Computed values

According to GGA-PBEsol, a neutral vacant Sn site (site 2 of 3) in tetragonal Sn₄Ir₃RhCa₂ in P4̄m2, No. 115 (relative to the pure elements, supercell of 30 atoms) has an energy of formation of 2.63 eV.
According to HSE12s, tetragonal Ga₆RhLa in P4/mmm, No. 123 has an electronic density of states near the Fermi level (within about 0.4 eV) of 0.260 states/eV per atom.
At the MACE-MPA-0 (machine-learned potential) level, rhombohedral ZnCuBa₂ in R3m, No. 160 shows a K0 of 13 GPa.
According to HSE, the (100) surface plane of monoclinic ordered In₀.₆Al₀.₄P in C2, No. 5 (9.0 Å thick) has a surface formation energy of 1.53 J/m2.
According to GGA-PBEsol, a slab cut parallel to the (101) plane of InAu₂ (≈9 Å thick, In → Cu substitution at the outermost In sites) (remark: doubtful) has an electronic density of states near the Fermi level (within about 0.2 eV) of 0.214 states/eV per atom.
According to GGA-PBEsol, the (100) surface plane of orthorhombic NiTiGeSi in Pmn2₁, No. 31 (7.7 Å thick) has a work function φ of 4.36 eV.
According to GGA-PBEsol, the (110) surface plane of orthorhombic WTaN₂ in Cmc2₁, No. 36 (12.2 Å thick) has a surface formation energy of 2.51 J/m2.
According to r²SCAN, a vanadium dopant on a Ti site (site 2 of 5) in monoclinic ordered Hf₀.₅Ti₂.₅N₂O₃ in Cm, No. 8 (site fraction 1/15) has an energy of substitution of 2.16 eV.
At the PET-MAD-S 1.6 (machine-learned potential) level, orthorhombic Mo₄Ta₂B₃C in Amm2, No. 38 shows a K0 of 255 GPa.
At the MS-B86bl level, monoclinic Hf₆B₃N₂ in C2/m, No. 12 shows an electronic density of states near the Fermi level (within about 0.4 eV) of 0.359 states/eV per atom.
At the HSE level, a Mo dopant on a Nb site in a sheet of Nb₂PdTe₆ (site fraction 1/6) (remark: doubtful: it includes the strain energy of another functional's geometry) shows an energy of substitution of 1.30 eV.
At the r²SCAN level, a neutral P-on-In antisite (next to 1 N) in In4NP3 in Pmm2 (32-atom cell) shows a maximum atomic displacement in the host lattice of 0.330 Å.
At the rMS-RPBEl level, the (101̄0) surface plane of rhombohedral ZrYP₂ in R3̄m, No. 166 (5.5 Å thick) shows an electronic density of states near the Fermi level (within about 0.2 eV) of 0.761 states/eV per atom.
According to rev-vdW-DF2, Y4As3Te in P63/mmc has an electronic density of states near the Fermi level (within about 0.4 eV) of 0.259 states/eV per atom.
According to r²SCAN, the (100) surface plane of tetragonal Au₂Pd₅Sb in I4/mmm, No. 139 (8.2 Å thick) has a surface formation energy of 1.33 J/m2.
At the GGA-PBEsol level, Zr3C2O in C2/m shows an atomic volume of 12.5 A^3/atom.
At the r²SCAN level, a P dopant on a Te site (next to 4 Hg) in rhombohedral ordered Hg₀.₇₅Zn₀.₂₅Se₀.₂₅Te₀.₇₅ in R3m, No. 160 (site fraction 1/12) shows an a-axis length of 4.453 Å, a c-axis length of 43.97 Å, an average distance from the dopant site to its 4 nearest neighbors of 2.461 Å and a per-atom volume change ΔV/V0 of -2.582 %.
At the BEEF-vdW level, a sheet of MoVS3Se in Pm (1 layer) (remark: doubtful) shows a work function φ of 6.19 eV.
At the r2SCAN+D3(BJ)-ATM level, monoclinic BiCu₂Ba₂S₅ in C2/m, No. 12 shows an electronic density of states near the Fermi level (within about 0.2 eV) of 0.490 states/eV per atom.
At the r²SCAN level, a neutral vacant Au site in monoclinic Zn₅Au₂Ir in C2/m, No. 12 (32-atom supercell) shows an electronic density of states near the Fermi level (within about 0.4 eV) of 0.278 states/eV per atom.
According to r²SCAN, the (100) surface plane of tetragonal InCu₃ in I4/mmm, No. 139 (3.8 Å thick) has a surface formation energy of 1.22 J/m2.
According to optB88-vdW, the (001) surface plane of triclinic ordered Sr₀.₇Ca₀.₃ in P1̄, No. 2 (10.2 Å thick) has a work function φ of 2.66 eV.
At the SevenNet-l3i5 (machine-learned potential) level, triclinic Pd₁₃Rh₂ in P1̄, No. 2 (remark: without LO-TO splitting) shows a highest-frequency Γ mode without LO–TO splitting of 191 cm^-1.
At the BEEF-vdW level, the (100) surface of Ba2HfS2Se2 in I4/mmm (12.3 Å film) shows an electron affinity χ of 3.81 eV.
At the LDA level, the (010) surface of MgGeN2 in P21/c (9.8 Å film) shows a calculated direct band gap of 2.218 eV. In experiments on MgGeN2 (Pna21), the band gap is 4.28 eV (film, optical transmittance).
At the LDA level, a neutral Ag vacancy (next to 8 Ag, 1 Mg and 3 Y) in MgYAg6 in C2/m (32-atom cell, from the pure elements) (remark: doubtful: it includes the strain energy of another functional's geometry) shows an energy of formation of 1.21 eV.
At the LDA level, a slab cut parallel to the (010) plane of Al₂Cu₂Ni (~7 Å thick ({001} of the parent tetragonal lattice), outermost Al replaced by In) shows a work function φ of 4.65 eV.
According to HSE, the (010) surface of AgInTe2 in Pna21 (4.5 Å film) has an electron affinity χ of 3.44 eV.
According to r²SCAN, the (100) surface plane of tetragonal Zn₂Au₂La in I4/mmm, No. 139 (8.2 Å thick) has an average nearest-neighbour interatomic distance of 2.710 Å, a distance between the top and bottom atomic planes of the slab of 6.156 Å and a minimum nearest-neighbour distance of 2.580 Å.
According to GGA-PBEsol, the (010) surface of Ag2SiTe3 in P21/c (7.3 Å film) has an average nearest-neighbour interatomic distance of 2.560 Å, a distance between the top and bottom atomic planes of the slab of 6.234 Å and a minimum nearest-neighbour distance of 2.459 Å.
At the rVV10 level, monoclinic ordered Hf₀.₆Ti₀.₄Se₁.₆Te₀.₄ in Cm, No. 8 shows an E_f of -1.08 eV/atom.
At the GGA-PBEsol level, RuIr2Co in P4/mmm shows an atomic volume of 13.0 A^3/atom.